First-principles data

Compound & Space group & Case & Method & Remark & Result & measured \\
\hline
Ta3As5 & #47 & - & GGA-PBE & - & volume 17.3 Å³ per atom & - \\
CuRhP & P-62m & - & SevenNet-l3i5 (machine-learned potential) & - & volume 12.7 Å³ per atom & - \\
CdTiSb2 & #160 & - & HSE & - & calculated VBM–CBM gap 0.00 eV & - \\
Sc6GaN7 & #166 & - & PET-OMAD-S+D3(BJ) (machine-learned potential) & - & VRH shear modulus G 145.8 GPa; Young's modulus (Voigt–Reuss–Hill average) 357.0 GPa; single-crystal elastic constant C11 437.0 GPa; single-crystal elastic constant C12 113.7 GPa; single-crystal elastic constant C13 102.8 GPa; single-crystal elastic constant C33 429.0 GPa & - \\
WTiO4 & Cmmm & - & PET-OMat-S (machine-learned potential) & doubtful: it relaxed to a cell whose proportions differ from the given one's by over 8% & volume 11.5 Å³ per atom & - \\
cubic ScPb2TaO6 & Fm-3m & - & r²SCAN & - & E_f -2.61 eV atom⁻¹ & - \\
ZnGaPS & R3m & - & GGA-PBEsol & - & lowest optical-branch frequency at the BZ center (negative for an imaginary mode) 70.10 cm⁻¹; one-third of the trace of the high-frequency dielectric tensor 8.167; polarization-averaged long-wavelength refractive index 2.858 & - \\
Sc2Ge3S6 & #160 & - & rev-vdW-DF2 & - & density of states within about 0.4 eV of the Fermi energy 0.187 states/eV per atom & - \\
galena (PbS) & Fm-3m & -1% biaxial strain in the (001) plane & PET-OMat-S (machine-learned potential) & without LO-TO splitting & highest phonon wavenumber at q = 0 (without LO–TO splitting) 65 cm⁻¹ & unstrained PbS (Fm-3m): highest zone-centre phonon = 65.04 cm⁻¹ (300 K, zone-centre TO phonon) \\
GeBiSbS4 & - & freestanding sheet & PW91 & - & electron affinity (EA) 4.97 eV & - \\
Li5BiO & F-43m & - & r2SCAN+D4 & - & hole effective mass mh* harmonically averaged over directions 0.171 m₀ & - \\
SnGeSi4 & #2 & - & GGA-PBEsol & - & volume 22.5 Å³ per atom & - \\